Calculated properties

We ran r²SCAN+rVV10 on AuI₂ [C2/m] and found that its cell volume per atom is 34.7 A^3/atom.
We ran hybrid DFT (HSE06) on Ba₃MoO₆ [P2₁/c] and found that its cell volume per atom is 16.7 A^3/atom.
We ran DFT (r2SCAN) on Ga₃S₄ [Fd-3m] and found that its cell volume per atom is 19.1 A^3/atom.
When Hg(OH)F [P212121] is calculated with r²SCAN+rVV10, the cell volume per atom is 12.4 A^3/atom. When it is measured, the volume is 12.59 Å³/atom (diffraction).
When BaZnOTe [R3m] is calculated with DFT (r2SCAN), the cell volume per atom is 26.0 A^3/atom.
When DyTiSbO6 [P312] is calculated with r²SCAN+rVV10, the cell volume per atom is 12.4 A^3/atom.
We ran r²SCAN+rVV10 on Ruddlesden–Popper Ba₃Sn₂O₇ and found that its cell volume per atom is 15.3 A^3/atom.
When Zr₉Re₄P [P6₃/mmc] is calculated with DFT (r2SCAN), the cell volume per atom is 19.9 A^3/atom.
When InSb₂Te [P4/mmm] is calculated with r²SCAN+rVV10, the cell volume per atom is 29.2 A^3/atom.
We ran hybrid DFT (HSE06) on CuInSeS [Cc] and found that its cell volume per atom is 23.1 A^3/atom.
We ran DFT (r2SCAN) on LaY₃Mn₄Si₄ [P4mm] and found that its cell volume per atom is 20.1 A^3/atom.
When Nb3B4 [Immm] is calculated with DFT (r2SCAN), the cell volume per atom is 10.5 A^3/atom. Experimentally, it has a volume of 10.97 Å³/atom (diffraction).
We ran DFT (r2SCAN) on Pd₆Se [Pnma] and found that its cell volume per atom is 15.9 A^3/atom.
We ran DFT (r2SCAN) on BaP2 [P21/c] and found that its cell volume per atom is 27.2 A^3/atom.
We ran r²SCAN+rVV10 on CuHg2BSe4 [I-4] and found that its cell volume per atom is 22.1 A^3/atom.
When Sc₃Sb₂Te [Immm] is calculated with r²SCAN+rVV10, the cell volume per atom is 25.2 A^3/atom.
We ran DFT (r2SCAN) on Fe5Ir7 [Cmmm] and found that its cell volume per atom is 13.4 A^3/atom.
When RaMg2Sb2 [P-3m1] is calculated with optB86b-vdW, the cell volume per atom is 33.4 A^3/atom.
We ran DFT (r2SCAN) on AgBTe₂ [I-42d] and found that its cell volume per atom is 24.3 A^3/atom.
When Cr3Si-type Mo₃Sn is calculated with DFT (r2SCAN), the cell volume per atom is 16.5 A^3/atom.
When Ca3Ni4Si4 [I-43m] is calculated with DFT (r2SCAN), the cell volume per atom is 16.6 A^3/atom.
When KSnAs [P6₃mc] is calculated with r²SCAN+rVV10, the cell volume per atom is 31.0 A^3/atom. Experimentally, it has a volume of 31.13 Å³/atom (diffraction).
We ran DFT (r2SCAN) on KAsTeO6 [P-31c] (no spin) and found that its cell volume per atom is 14.6 A^3/atom.
We ran rev-vdW-DF2 on Ga₂S₅ [C2/m] and found that its cell volume per atom is 21.4 A^3/atom.